PBEsol run on Sb2O5 (C2/c) finished: volume = 12 Å³/atom [experimental value: volume = 11.37 Å³/atom (diffraction)]
MS2 run on B2 TiCo (Pm-3m) finished: elastic constant C33 = 287 GPa, elastic constant C44 = 97.1 GPa, elastic constant C66 = 97.1 GPa [experimental value: C44 = 68 GPa (rectangular parallelepiped resonance)]
r2SCAN+D4 run on cobalt thiophosphate (C2/m) finished: spin moment of Co = 2.44 μB [experimental value: ordered moment = 3.4 μB (monoclinic layered van der Waals, for Co, neutron diffraction)]
PBE+D3 run on filled skutterudite EuRu4Sb12 finished: spin moment of Eu = 6.80 μB
r2SCAN run on cubanite (CuFe2S3) finished: formation energy = -0.6 eV/atom
G0W0 from PBE run on LiBaB9O15 (R-3c), on the r2SCAN structure finished: calculated least direct gap = 8.76 eV
HSE06 run on AlVTe2O8 (P21/c) finished: lattice constant a = 8.248 Å, lattice constant b = 4.839 Å, lattice constant c = 17.660 Å, cell angle β = 112.32 degrees [experimental value: a = 7.935 Å (298 K, X-ray diffraction, on the paper's own axes)]
r2SCAN-L run on Cs2CuNbSe4 (Fddd) finished: calculated band gap = 1.8 eV